- IrAl₃ (0001) surface (P6₃/mmc, hexagonal), 3.9 Å thick: LDA WF 3.7 eV
- ScZrNi₄Al₂ (P6̄m2, hexagonal), substitutional Ga impurity at the Al site (GaAl), x_Ga = 25%: HSE density of states N(E) averaged over approximately E_F ± 0.4 eV 0.470 states/eV per atom
- MgN6 (Fddd): GGA-PBEsol (remark: doubtful: it relaxed to a cell whose proportions differ from the given one's by over 8%) relative permittivity ε_r (electronic contribution, averaged over directions) 2.303, directionally averaged long-wavelength refractive index 1.518
- BiSeI (P2₁/m, monoclinic), substitutional Te impurity at the I site (TeI), 1 in every 8 substituted: r2SCAN+D3(BJ) (remark: doubtful) net spin magnetization integrated over the cell 0.339 μ_B, maximum site-projected spin moment 0.156 μ_B
- stibnite Sb₂S₃ (Pnma, orthorhombic), substitutional vanadium impurity at the Sb site (3-fold site), 1 in every 16 substituted: GGA-PBEsol net spin magnetization integrated over the cell 2 μ_B, maximum site-projected spin moment 2.215 μ_B
- TiCr₅Si₂ (P4̄m2, tetragonal): WC calculated band gap E_g 0.0 eV
- In₆NPAs₄ (Pm, monoclinic), neutral As self-interstitial (Asᵢ), 24-atom supercell, elemental reference states: LDA (remark: doubtful: it includes the strain energy of another functional's geometry) E_f 0.8 eV
- Sr2PbO4-type Cd₂SnO₄, substitutional Si impurity at the Cd site (SiCd), 1 in every 8 substituted: r²SCAN (remark: doubtful: the moment doesn't fit the electron count, so bands are partly filled on this k-mesh) net spin magnetization integrated over the cell 0.875 μ_B, maximum site-projected spin moment 0.134 μ_B
- TiWO₅ (010) surface (Cm, monoclinic), 7.6 Å thick: HSE VBM depth below vacuum 8.0 eV
- ordered Sn₀.₅Ge₀.₅Bi₂Te₄, substitutional Sb impurity at the Bi site (SbBi) (site 1 of 2) in a sheet, x_Sb = 25%: TASK E_vac − E_CBM 3.8 eV
- Rh₂PtIn (P4/mmm, tetragonal): r2SCAN+D3(BJ)-ATM+SOC density of states N(E) averaged over approximately E_F ± 0.4 eV 0.835 states/eV per atom
- CoSi4 (P3121), Ge substituting for Si (site 2 of 3), 1 in 24: PET-MAD-S 1.6 (machine-learned potential) substitution energy E_sub 0.3 eV
- LaCdIn₂Al₄ (P4/mmm, tetragonal): WC ΔE_f -0.1 eV/atom
- FeSn₂ (I4/mcm, tetragonal): LDA (remark: not the ground state) density of states N(E) averaged over approximately E_F ± 0.4 eV 0.711 states/eV per atom, spin polarization P close to the Fermi level -40.69 %, maximum site-projected spin moment 1.354 μ_B; vs measured: ordered moment 1.7 μB (for Fe, 5 K, magnetic structure in MAGNDATA)
- β-B₃Si, substitutional Ni impurity at the Si site (NiSi) (site 1 of 2), 1 in every 8 substituted: r²SCAN net spin magnetization integrated over the cell 2 μ_B, maximum site-projected spin moment 0.846 μ_B
- Co₂CuAl₃ (101) surface (P4/mmm, tetragonal), 10.8 Å thick: HSE calculated band gap E_g 0.0 eV